N12 gives the Ta-Zn compound Ta7Zn6 (space group R-3m) a V/N of 15.6 A^3/atom. SOGGA11 predicts that strontium copper manganese phosphide (Sr2CuMn3P4) (space group P-4m2) has a N(E) within ~0.2 eV of EF of 0.864 states/eV per atom, a spin polarization P close to the Fermi level of -66.29 % and a largest atomic spin magnetic moment of 3.838 μB. vdW-DF-cx gives magnesium zinc selenide (MgZn2Se3) (space group P-3m1) a ΔHf of -0.76 eV atom⁻¹. GGA-PBEsol gives SrAg2GeS4 (space group Pmn21) (+1.5% biaxial strain in the (100) plane) a hole conductivity effective mass (directional harmonic mean) of 1.024 m₀, a strain energy of 0.854 meV per atom and an average in-plane normal stress (+ tensile, − compressive) of 0.432 GPa. HSE gives Rb3TaSeTe3 (space group R3m) a unit-cell parameter a of 12.73 Å, a cell length c of 7.340 Å, a D_calc of 4.346 g/cc and a mean distance to the closest neighbouring atom of 2.849 Å. WC predicts that SiO2 (space group P21) (+4.5% shear strain between [100] and [010]) has a theoretical smallest direct gap of 5.778 eV. Experimentally, unstrained SiO2 (P42/mnm) has an optical gap of 8.75 eV (single crystal, 290 K, optical absorption threshold). r²SCAN+D3(BJ) predicts that ReNb2S3Se3 (space group P3m1) has a ΔHf of -0.78 eV atom⁻¹. HSEsol gives Heusler Ni2CuSn (-3% biaxial strain in the (111) plane) a V/N of 12.1 A^3/atom. Measurements on unstrained Ni2CuSn (Fm-3m) find a volume of 13.05 Å³/atom (diffraction). HSE06+D3 predicts that In5Ga3Se7S (space group P3m1) has a V/N of 27.7 A^3/atom. r²SCAN+rVV10 gives the Rh-Ni-Ag compound Rh2NiAg3 (space group C2/m) a ΔHf of 0.27 eV atom⁻¹. PET-OMat-S (machine-learned potential) predicts that Ni2MoGe2Si4 (space group C222) has a ΔHf of 0.05 eV atom⁻¹. v2-sregTM predicts that the Pt-Co-Al compound Pt4CoAl5 (space group P4/mmm) (+4.5% shear strain between [001] and [100]) has a total magnetic moment per atom of 0.08 Bohr magnetons per atom. r²SCAN predicts that SnTi3C2Se2 (space group P3m1) (at 2 GPa) has a dilatation ΔV/V of -2.444 %. WC predicts that SrPS4 (space group P-1) has a hole conductivity effective mass (directional harmonic mean) of 0.743 m₀. HSE gives Na2LiCa6N3Te3 (space group C2/m) (on the lattice of Na2LiCa6N3Se3) a theoretical energy band gap of 1.04 eV. r²SCAN gives TiSi2O6 (space group C2) (+3.6% uniaxial strain along [010]) a hole conductivity effective mass (directional harmonic mean) of 2.789 m₀.